Calculated properties

Within LDA, rhombohedral BiAgAsI [No. 160] is found to have a bulk modulus of 49 GPa.
trigonal AlInP₂ [No. 156] was studied in PBE, where its energy of formation equals -0.40 eV/atom.
Within PBE, rhombohedral Y₆TeO₁₂ [No. 148] (remark: doubtful) is found to have a mean distance from the Te site to its 6 nearest neighbours of 1.982 Å.
Within r2SCAN+D3(BJ), LiSrGaP2 [I-4m2] is found to have a calculated smallest direct gap of 1.194 eV.
Within SevenNet-l3i5 (machine-learned potential), Ca2TiRuO6 [I4/m] is found to have an energy of formation of -2.45 eV/atom.
monoclinic MoWGeSi₃ [No. 8] (biaxially strained by +2% in the (001) plane) was studied in PBEsol, where its lattice constant a equals 8.707 Å, its lattice constant b equals 3.290 Å, its lattice constant c equals 6.418 Å, its density equals 8.548 g/cm³, its mean distance to the nearest neighbour equals 2.619 Å and its shortest distance from Mo to its first shell of neighbours equals 2.618 Å.
Within PBEsol, cubic InSn₃ [No. 221] is found to have a volume of 26.3 Å³/atom.
Within HSE06@PBE, hexagonal MoSSe [No. 186] ([11̄00] axis strained by +1.6%, remaining dimensions unchanged) is found to have a calculated band gap of 1.12 eV. In experiments on MoSSe (Janus 1H monolayer, P3m1), the optical gap is 1.75 eV (monolayer, 77 K, photoluminescence).